Calculated properties

Task: estimate the DFT (PBEsol) result for zinc-blende ZnSe (F-43m) (-3% uniaxial strain along [111]).
Answer: mean atomic volume 22.1 Å³ per atom
Experiment gives unstrained ZnSe (F-43m) a volume of 22.55 Å³/atom (diffraction).

Q: What does HISS give for Ni$_3$InSn$_2$ (Cmmm)?
A: The calculated energy gap is 0.00 eV.

Q: What does DFT (PBEsol) give for SrPbHf$_2$S$_2$O$_4$ (Cm)?
A: The average bond length from O to its 2 closest atoms is 2.077 Å and the average bond length from S to its 2 closest atoms is 2.564 Å.

Task: estimate the DFT (PBEsol) result for Ni$_4$Mn$_3$Cu (Fmm2) (remark: doubtful).
Answer: heat of formation 0.01 eV atom⁻¹

Task: estimate the PET-OMat-S (machine-learned potential) result for ZnTl2SnAs4 (I-42m).
Answer: elastic stiffness constant C$_{44}$ 29.24 GPa, ν$_H$ 0.296, longitudinal wave speed c$_L$ in a polycrystal 3.316 km s⁻¹, polycrystalline transverse sound velocity 1.783 km s⁻¹ and elastic Debye temperature θ$_D$ 192.6 K

Task: estimate the HSE03+SOC result for Nb (Im$\bar{3}$m) (+1.5% uniaxial strain along [001]).
Answer: density of electronic states g(E) within roughly 0.2 eV on either side of the Fermi level 1.352 states/eV per atom and average Fermi velocity 6.227 10⁵ m/s

Task: estimate the DFT (PBEsol) result for SiC (P3m1) (+1.5% biaxial strain in the (11-20) plane).
Answer: mean atomic volume 10.6 Å³ per atom
In experiments on unstrained SiC (24-layer polytype, R3m), the volume is 10.37 Å³/atom (diffraction).

Q: What does Stillinger-Weber (force field) give for Cd$_4$HgSeTe$_4$ (I$\bar{4}$) (+2.4% uniaxial strain along [110], other dimensions held)?
A: The lowest zone-centre optic mode frequency (negative when imaginary) is 65.42 cm^-1.

Q: What does DFT (PBEsol) give for Ti$_2$Mo (P4/mmm)?
A: The ρ$_{0λ}$ along c is 13.76 10⁻¹⁶ Ω m².

Task: estimate the PBE0-1/3 result for ZrSn$_2$C$_3$ (Imm2).
Answer: calculated energy gap 3.01 eV

Q: What does DFT (r2SCAN) give for Al4GaInP6 (#156) (-2% equibiaxial strain in (0001))?
A: The perpendicular strain ε$_⊥$ along the (0001) normal is 1.040 %.

Task: estimate the hybrid DFT (HSE06) result for WPt$_8$ (I4/mmm).
Answer: density of electronic states g(E) within roughly 0.2 eV on either side of the Fermi level 0.646 states/eV per atom

Q: What does DD-RSH-CAM+SOC give for K$_2$Tl$_3$InCl$_6$ (C2) (on the lattice of K2Tl3InBr6)?
A: The calculated energy gap is 4.73 eV.

Task: estimate the rSCAN result for Pb2SnZnSe4 (Pm) (remark: doubtful: it includes the strain energy of another functional's geometry).
Answer: heat of formation -0.54 eV atom⁻¹

Task: estimate the hybrid DFT (HSE06) result for In$_3$Al$_2$P$_3$As$_2$ (Imm2) (+1% biaxial strain in the (001) plane).
Answer: d$_{max}$ from P to its first coordination shell 2.560 Å and perpendicular strain ε$_⊥$ along the (001) normal -1.061 %

Q: What does DFT (PBEsol) give for YZnAsO (P4/nmm)?
A: The calculated energy gap is 1.17 eV.
Experimentally, YZnAsO (P4/nmm) has a band gap of 1.9 eV (optical).

Q: What does HISS give for NbPt (P4/mmm)?
A: The mean atomic volume is 15.9 Å³ per atom.

Q: What does B3LYP give for BaSi$_6$N$_8$O (Imm2)?
A: The calculated minimum direct band gap is 6.175 eV.

Task: estimate the DFT (r2SCAN) result for Ba2SiGeO6 (P21).
Answer: calculated energy gap 4.65 eV

Task: estimate the DFT (PBEsol) result for Be4ZnSe5 (I-4m2).
Answer: heat of formation -0.76 eV atom⁻¹

Q: What does DFT (PBEsol) give for CsYSTe (R3m)?
A: The elastic stiffness constant C$_{13}$ is 22.60 GPa, the elastic stiffness constant C$_{33}$ is 72.92 GPa, the elastic stiffness constant C$_{44}$ is 23.22 GPa, the ν$_H$ is 0.252, the longitudinal wave speed c$_L$ in a polycrystal is 3.685 km s⁻¹ and the polycrystalline transverse sound velocity is 2.122 km s⁻¹.

Task: estimate the HISS+SOC result for Sn2Si3Ge3 (Pm) (remark: doubtful).
Answer: calculated energy gap 0.52 eV

Task: estimate the DFT (r2SCAN) result for InAlP$_2$ (P3m1) (+3% biaxial strain in the (0001) plane).
Answer: lowest zone-centre optic mode frequency (negative when imaginary) 83.70 cm^-1, Tr(κ$_L$)/3 at 300 K 34.60 W/m·K, phonon thermal conductivity κ$_{ph}$ in the plane normal to c at 300 K 38.84 W/m·K, c-axis lattice thermal conductivity at 300 K 26.11 W/m·K and isotopically pure lattice thermal conductivity κ$_{pure}$ at 300 K, averaged over x, y and z 34.71 W/m·K

Task: estimate the PET-OMAD-S+D3(BJ) (machine-learned potential) result for Ti$_2$HgCl$_4$ (C2/m) (remark: without LO-TO splitting).
Answer: ω$_{max}$(Γ) 392 cm^-1

Task: estimate the DFT (LDA) result for HgZn$_3$S$_2$Te$_2$ (R3m).
Answer: mean atomic volume 24.3 Å³ per atom

Task: estimate the vdW-DF2 result for ScLaNi4 (F-43m).
Answer: heat of formation -0.41 eV atom⁻¹

Q: What does DFT (r2SCAN) give for Mg$_2$ZnCdSe$_4$ (Cm) (+1% biaxial strain in the (010) plane)?
A: The strain-induced change in total energy is 1.468 meV atom⁻¹ and the direction-averaged in-plane stress σ$_{ip}$ (positive for tension) is 0.903 GPa.

Task: estimate the DFT (LDA) result for CsNa$_2$H$_3$ (Immm).
Answer: lowest zone-centre optic mode frequency (negative when imaginary) 82.17 cm^-1, ⟨ε$_∞$⟩ 3.498 and static refractive index n(0) averaged over directions 1.870

Task: estimate the DFT (PBEsol) result for Ta3CN2 (Ima2).
Answer: mean atomic volume 11.5 Å³ per atom

Task: estimate the PET-OMat-S (machine-learned potential) result for RuPt (P$\bar{3}$m1).
Answer: mean atomic volume 14.7 Å³ per atom

Task: estimate the SevenNet-l3i5+D3(BJ) (machine-learned potential) result for Ba$_4$PBiO (I4mm) (+2.25% shear strain between [100] and [001]).
Answer: strain-induced change in total energy -1.284 meV atom⁻¹ and shear stress τ -0.009 GPa

Q: What does DFT (PBEsol) give for Ba$_3$Lu$_4$O$_9$ (R3) (-2.4% biaxial strain in the (10-10) plane) (remark: doubtful: two programs disagree under PBEsol)?
A: The strain-induced change in total energy is 12.87 meV atom⁻¹.